DFT results

Task: estimate the B3LYP result for LiCrGe2O6 in P21/c.
Answer: Cr spin magnetic moment m_s 2.40 μ_B
Measurements on LiCrGe2O6 (P21/c) find an ordered moment of 2.33 μB (for Cr).

Q: What does DFT (PBE) give for orthorhombic cesium metavanadate (CsVO3) in No. 57 (remark: it relaxed far from the starting structure)?
A: The mean atomic volume is 22.9 Å3/atom.
In the lab, it shows a volume of 19.11 Å³/atom (diffraction).

Q: What does DFT-LDA give for Th3P4-type zirconium(IV) nitride?
A: The mean atomic volume is 10.5 Å3/atom.
Measurements on Zr3N4 (I-43d) find a volume of 10.94 Å³/atom (diffraction).

Task: estimate the AM05 result for monoclinic antimony pentoxide (Sb2O5) in No. 15.
Answer: computed E_g 0.70 eV
In experiments on Sb2O5 (phase not stated), the band gap is 3.0 eV (anodic passive film on the metal).

Task: estimate the BLYP result for BaFeSi4O10 in P4/ncc.
Answer: Fe spin magnetic moment m_s 3.33 μ_B

Q: What does PBE+D3 give for Ag3CuS2 in I41/amd?
A: The E_f is -0.04 eV/atom.

Q: What does BLYP give for orthorhombic PRe2 in No. 62?
A: The mean atomic volume is 14.6 Å3/atom.
Measurements on it find a volume of 13.62 Å³/atom (diffraction).

Task: estimate the optB88-vdW result for NiCr2O4 in Fd-3m.
Answer: Ni spin magnetic moment m_s 1.25 μ_B and Cr spin magnetic moment m_s 2.29 μ_B
Experiment gives NiCr2O4 (Fddd) an ordered moment of 1.83 μB (for Ni, 2 K, neutron powder diffraction) and an ordered moment of 1.49 μB (for Cr, 2 K, neutron powder diffraction).

Task: estimate the revPBE result for kieserite-type FeSO4·H2O (remark: in its own antiferromagnetic order).
Answer: magnetic moment per atom 0.00 Bohr magnetons per atom

Task: estimate the r²SCANh result for RTA (rubidium titanyl arsenate).
Answer: lattice parameter a 13.238 Å, unit cell dimension b 6.678 Å and lattice parameter c 10.735 Å
As measured, RbTiO(AsO4) (Pna21) has a = 13.261, b = 6.679, c = 10.769 Å (295 K, diffraction, on the paper's own axes).

Q: What does revTPSS give for alpha-zirconium monosilicide in No. 62?
A: The lattice parameter a is 6.964 Å, the unit cell dimension b is 3.775 Å and the lattice parameter c is 5.292 Å.
In experiments on it, a = 6.968, b = 3.778, c = 5.291 Å (diffraction, on the paper's own axes).

Q: What does vdW-DF2 give for half-Heusler CoHfSb?
A: The C33 is 218 GPa, the C44 is 59.0 GPa and the C66 is 59.0 GPa.

Q: What does revPBE+D3 give for δ-AsNaSe2 (remark: it relaxed far from the starting structure)?
A: The mean atomic volume is 23.6 Å3/atom.
As measured, it has a volume of 26.13 Å³/atom (diffraction).

Task: estimate the optB86b-vdW result for RbTbSe2 in R-3m.
Answer: lattice parameter a 4.208 Å and lattice parameter c 23.715 Å
In the lab, it shows a = 4.22, c = 23.631 Å (153 K, diffraction).

Q: What does r²SCAN+D3 give for orthorhombic silicon phosphide in No. 36?
A: The mean atomic volume is 20.5 Å3/atom.
Experimentally, SiP (Cmc21) has a volume of 20.64 Å³/atom (293 K, diffraction).

Task: estimate the BLYP result for tetragonal Ag2Gd in No. 139.
Answer: E_f -0.36 eV/atom